Computed values

crystal; symmetry; case; functional; remark; result; experiment
Cu2InAlS4; I-42m, #121; -; PET-MAD-S 1.6 (machine-learned potential); -; "Voigt–Reuss–Hill shear modulus 27.95 GPa; Young's modulus E in the Hill approximation 74.73 GPa; elastic stiffness c11 98.68 GPa; elastic stiffness c12 69.84 GPa; elastic stiffness c13 63.57 GPa; elastic stiffness c33 96.62 GPa"; -
Bi3Se4; R-3m; -; r2SCAN+D3(BJ); -; mean atomic volume 29.1 Å3/atom; volume = 29.67 Å³/atom (diffraction)
FePt3Ga; C2/c, #15; (100) facet, 4.4 Å film; r2SCAN; -; "mean distance to the closest neighbouring atom 2.525 angstrom; separation of the film's two opposite outermost atomic planes 2.726 angstrom; shortest interatomic distance d_min 2.459 angstrom"; -
PtNiAl2; Fm-3m, #225; (110) facet, 6.3 Å film; EAM (force field); -; specific surface energy 1.41 J m-2; -
MnCo3Se4; P-43m, #215; point defect Fe_Mn, 1 in 4; AM05; doubtful; total spin moment m_s of the cell 5.614 Bohr magnetons; -
La2Ni2Au; Cmmm, #65; point defect Ba_La, 25% Ba; r2SCAN+rVV10; -; DOS near E_F (about ±0.4 eV) 0.725 states/eV per atom; -
LiMnO2; Fddd, #70; -; HSE06; -; "calculated largest eigenvalue gap in the neighborhood of the Fermi level 3.519 eV; calculated ε(lowest unoccupied) − ε(highest occupied) 3.519 eV; largest atomic spin magnetic moment 3.454 Bohr magnetons"; LiMnO2 (Pmmn): ordered moment = 3.69 μB (for Mn, at 11 K, by neutron diffraction, on a powder)
Ba3In2O4S2; I4/mmm, #139; neutral point defect V_S, 33-atom cell, from the pure elements; PBEsol; -; defect formation enthalpy ΔH_f 2.27 eV; -
In3Ga3PAs5; Cm, #8; point defect Al_Ga (site 2 of 3), 1 in 9; TASK; -; "calculated largest eigenvalue gap in the neighborhood of the Fermi level 1.106 eV; calculated ε(lowest unoccupied) − ε(highest occupied) 1.106 eV"; -
Y2VO5; C2/c, #15; point defect In_V, 1 in 4; r2SCAN+rVV10; doubtful: it includes the strain energy of another functional's geometry; substitutional energy 3.02 eV; -
Cr8Co; I4/mmm, #139; (110) facet, 11.9 Å film; r2SCAN+rVV10; doubtful; magnetic moment per atom 0.24 Bohr magnetons per atom; -
PtBr2I2; Cmmm, #65; -; HSE06+D3; -; "lattice constant a 8.330 angstrom; cell length b 9.216 angstrom; lattice parameter c 3.959 angstrom"; -
chalcopyrite ZnGeAs2; I-42d, #122; point defect Bi_As, 1 in 16; r2SCAN+rVV10; -; "calculated largest eigenvalue gap in the neighborhood of the Fermi level 0.406 eV; calculated ε(lowest unoccupied) − ε(highest occupied) 0.406 eV"; undoped ZnGeAs2 (chalcopyrite, I-42d): band gap = 1.15 eV (at Γ)
Ba4As2ClI; P2/m, #10; point defect Se_Cl, 1 in 4; GAM; -; "total spin moment m_s of the cell 0.999 Bohr magnetons; largest atomic spin magnetic moment 0.179 Bohr magnetons"; -
HfZrCoSi2; C2/m; (010) surface, 3.8 Å film; BEEF-vdW; -; DOS near E_F (about ±0.2 eV) 1.062 states/eV per atom; -
Sc5CoAg4; P4/mmm; -; MACE-MPA-0 (machine-learned potential); -; "elastic stiffness c44 41.97 GPa; Poisson's ratio (Hill) 0.305; isotropic aggregate V_P 4.415 km/s; transverse elastic wave velocity in the polycrystal 2.339 km/s; θ_D^el 290.2 K"; -